Simulation summary

Formula & Space group & experimental value & Method & Result \\
\hline
AlB2-type TiB$_{2}$ & P6/mmm & volume = 8.55 Å³/atom (diffraction) & r2SCAN meta-GGA & volume 8.5 Å³/atom \\
monoclinic K$_{2}$ZnC$_{2}$O$_{6}$ & C2/m & - & r2SCAN meta-GGA & density 3.32 g/cm³; energy above competing phases 11 meV/atom; cohesive energy 4.97 eV/atom \\